Computed values

Q: What does SOGGA11 give for Sn2BeMgAs4 (I-4)?
A: The atomic volume is 25 Å3/atom.

Q: What does HSE06 give for CuIrTi (Cmcm) (pressure: 2.5 GPa)?
A: The atomic volume is 14 Å3/atom.

Task: estimate the PBEsol result for TiZrCl5F (I4mm) (remark: not the ground state).
Answer: atomic volume 27 Å3/atom

Q: What does r2SCAN give for Pb6S2TeSe3 (Cm)?
A: The atomic volume is 29 Å3/atom.

Q: What does PET-OMAD-S (machine-learned potential) give for MoNb4 (I4/m) (biaxial ε_∥ = -1%, (001) plane)?
A: The atomic volume is 17 Å3/atom.

Q: What does HISS give for chalcopyrite SnCdAs2 (uniaxially strained by +3% along [110])?
A: The atomic volume is 28 Å3/atom.

Q: What does HISS give for ordered Hf0.5Zr2.5Rh2Cu (I4mm) (biaxial ε_∥ = +1.5%, (110) plane)?
A: The atomic volume is 17 Å3/atom.

Q: What does r2SCAN give for Cr3Rb3TeS5 (Cm)?
A: The atomic volume is 23 Å3/atom.

Task: estimate the optB88-vdW result for ordered Rb0.5Li2.5Bi (P3m1).
Answer: atomic volume 28 Å3/atom

Task: estimate the PBEsol result for ordered Mg0.5Hg0.5S (P3m1).
Answer: atomic volume 24 Å3/atom

Q: What does PET-OMat-S (machine-learned potential) give for CaO2 (Immm) (biaxial ε_∥ = -0.75%, (100) plane)?
A: The atomic volume is 13 Å3/atom.

Q: What does PET-OMAD-S (machine-learned potential) give for Cd5S2Te3 (I-4m2)?
A: The atomic volume is 30 Å3/atom.

Q: What does PBEsol give for ordered Ge0.5Si2Sn0.5C2 (I-4) (uniaxially strained by +1.5% along [001])?
A: The atomic volume is 13 Å3/atom.

Q: What does LDA give for ZnPt2Rh (Cmmm)?
A: The atomic volume is 14 Å3/atom.

Task: estimate the r2SCAN result for ordered BaSe0.25S0.5Te0.25 (Pmmm) (uniaxially strained by +1.5% along [001]).
Answer: atomic volume 37 Å3/atom

Q: What does optB88-vdW give for PdCsBr3 (C2/m)?
A: The atomic volume is 36 Å3/atom.

Task: estimate the OFR2 result for beta-ZrSi (Cmcm) (+3% biaxial strain in the (010) plane).
Answer: atomic volume 18 Å3/atom
As measured, unstrained ZrSi (Cmcm) has a volume of 17.49 Å³/atom (diffraction).

Q: What does PBEsol give for MgGeAs2 (I-42d)?
A: The atomic volume is 25 Å3/atom.

Q: What does PBEsol give for Cr4VTi (F-43m)?
A: The atomic volume is 13 Å3/atom.

Task: estimate the r2SCAN result for chalcopyrite InCuS2 (I-42d) (pressure: 3 GPa).
Answer: atomic volume 20 Å3/atom
In the lab, InCuS2 (I-42d) at ambient pressure shows a volume of 21.20 Å³/atom (diffraction).

Task: estimate the PBEsol result for HgCd2STe2 (Cm).
Answer: atomic volume 31 Å3/atom

Q: What does r2SCAN give for Li2O (Fm-3m)?
A: The atomic volume is 8 Å3/atom.
In experiments on it, the volume is 8.26 Å³/atom (diffraction).

Task: estimate the PET-OMAD-S (machine-learned potential) result for CdRh5 (P4/mmm) (uniaxially strained by -1.2% along [110]).
Answer: atomic volume 14 Å3/atom

Q: What does LDA give for Al2Pt2VTa (P-4m2)?
A: The atomic volume is 17 Å3/atom.